Computed values

HSE06 predicts that a Pd substitutional on Ru (Pd_{Ru}) (site 3 of 3) in Mg1 Ru5 Y6 (space group No. 12) (1 in 10) (remark: doubtful: it includes the strain energy of another functional's geometry) has a substitution energy of -1.33 eV.

HSE06 gives Ba3 La2 O9 Y2 (space group No. 146) a calculated band gap of 4.62 eV.

PET-OMat-S (machine-learned potential) gives the (001) surface of WPt2 (space group Cmcm) (11.3 Å film) a surface energy of 1.90 J/m².

HSE06 gives Bi substituting for Sn (site 2 of 3) in Pb3Sn3SSe5 (space group P3m1) (1 in 12) a calculated widest gap near the Fermi level of 0.232 eV and a calculated gap between filled and empty levels of 0.000 eV.

vdW-DF3-opt1 predicts that a Zr substitutional on Y (Zr_{Y}) in B2 Ni5 Y1 (space group No. 71) (1 in 4) has a density of states within about 0.4 eV of the Fermi level of 0.521 states/eV per atom.

PBEsol predicts that Ag1 Cd1 In1 Mg1 S4 (space group No. 8) has a transverse speed of sound in a polycrystal of 1.942 km/s and an elastic Debye temperature of 226.9 K.

HSE06 predicts that a neutral As vacancy (V_{As}) (site 3 of 3) in Al6 As5 Sb1 (space group No. 146) (48-atom cell, from the pure elements) (remark: doubtful: it includes the strain energy of another functional's geometry) has a formation energy of 4.37 eV.

PBEsol gives As1 Cs1 O8 P1 Ta1 (space group No. 8) a highest zone-centre vibration of the computed cell of 1203 cm⁻¹.

r2SCAN+rVV10 gives the (101) surface of Fe1 Ni1 Ti4 (space group No. 123) (11.3 Å film) a work function of 3.36 eV.

PBEsol gives a thin (11-20)-oriented layer of ordered Mg0.25Zn0.75Te (about 11 Å thick, with O for the outermost Te) a mean distance to the nearest neighbour of 2.471 Å, a height between the outermost atoms of 8.807 Å and a distance from a replaced site to the nearest atom of the rest of the film of 1.886 Å.

PBEsol gives the (110) surface of ordered Hf0.5Zr0.5Ga (space group No. 109) (4.1 Å film) a density of states within about 0.2 eV of the Fermi level of 1.092 states/eV per atom.

r²SCAN predicts that a (110) film of K2NiO2 (about 11 Å thick, with Fe for the outermost Ni) has an electron affinity of 2.38 eV.

r2SCAN+rVV10 predicts that a Cr substitutional on Mo (Cr_{Mo}) in Mo1 S4 Se2 W2 (space group No. 187) (1 in 4) has a substitution energy of 0.98 eV.

PBEsol gives Cd substituting for Ge (site 2 of 2) in 4H-Ge (space group P63/mmc) (1 in 72) a calculated gap between filled and empty levels of 0.000 eV.

PBEsol gives the (001) surface of MnP-type NiSi (space group Pnma) (8.3 Å film) a work function of 4.45 eV. As measured, NiSi (Pnma) has a work function of 4.82 eV.

AK13 gives Ba1 Cu1 Se3 Y1 (space group No. 63) a calculated widest gap near the Fermi level of 1.838 eV and a calculated gap between filled and empty levels of 1.838 eV.

r2SCAN50 predicts that an In substitutional on Ga (In_{Ga}) in gallium mononitride (space group No. 136) (1 in 16) has a calculated widest gap near the Fermi level of 5.838 eV and a calculated gap between filled and empty levels of 5.838 eV. In the lab, undoped GaN (P63mc) shows a band gap of 3.44 eV (direct).

mBEEF gives a Pb substitutional on Ta (Pb_{Ta}) in Pd2 Ta1 (space group No. 71) (1 in 9) (remark: doubtful: it includes the strain energy of another functional's geometry) a substitution energy of 1.59 eV.

LDA gives Al1 In1 Ir2 Rh2 Zn2 (space group No. 111) (remark: doubtful: it includes the strain energy of another functional's geometry) an energy of mixing from IrRhZnAl and IrRhZnIn in the P-43m structure of 25.50 meV/atom.

r²SCAN predicts that the (001) surface of B1 N2 Sc1 (space group No. 12) (14.6 Å film) has a mean distance to the nearest neighbour of 1.650 Å, a distance between the film's outermost nuclei of 12.72 Å and a shortest distance between two atoms of 1.412 Å.

r²SCAN gives valentinite (diantimony trioxide) a volume of 16.8 Å³ per atom. In the lab, it shows a volume of 16.50 Å³/atom (diffraction).

LDA predicts that a neutral In-on-Sb antisite (In_{Sb}) in In1 N2 Sb1 Ti4 (space group No. 187) (32-atom cell, from the pure elements) (remark: doubtful: it includes the strain energy of another functional's geometry) has a formation energy of -0.06 eV.

PET-OMAD-S (machine-learned potential) gives Nb1 S6 Sn2 (space group No. 12) (remark: doubtful: it includes the strain energy of another functional's geometry) a formation energy of -0.59 eV per atom.

r²SCAN predicts that Ag5 Cu1 (space group No. 164) has a density of states within about 0.4 eV of the Fermi level of 0.242 states/eV per atom.

r2SCAN+D4 gives the (001) surface of Ca2 La1 O6 Sb1 (space group No. 14) (16.5 Å film) (remark: doubtful: the cells may differ in a second way, such as a distortion that only some of them made, so their differences needn't come from the stated change) an ionization potential of 4.63 eV.

MS-B86bl gives a neutral Ni-on-Si antisite in SrNi3Si2 (space group P63/mmc) (36-atom cell) a density of states within about 0.4 eV of the Fermi level of 0.507 states/eV per atom.

MACE-MPA-0 (machine-learned potential) predicts that Sc1 Te2 Y2 (space group No. 127) has a volume of 26.5 Å³ per atom.

LDA+SOC gives an atomically thin sheet of Cd1 P1 S1 Se2 (space group No. 12) (2 layers) a calculated band gap of 1.23 eV.

r2SCAN+D3(BJ) predicts that the (0001) surface of Cu (space group R-3m) (12.4 Å film) has a calculated band gap of 0.00 eV. Experiment gives bulk Cu (Fm-3m) a band gap of 0 eV (a metal, no gap).

PET-OMat-S (machine-learned potential) gives Ni3Ag6Sb2 (space group C2/m) a bulk modulus of 95 GPa.

PBEsol+DMFT gives an atomically thin sheet of Mn1 Ru1 Se2 (space group No. 115) (2 layers) a largest lasting moment of a d shell in the paramagnet of 2.827 μB and a largest instantaneous moment of a d shell of 3.236 μB.

r²SCAN gives the (001) surface of Hf4NbN4 (space group I4/m) (4.5 Å film) a density of states within about 0.2 eV of the Fermi level of 0.574 states/eV per atom.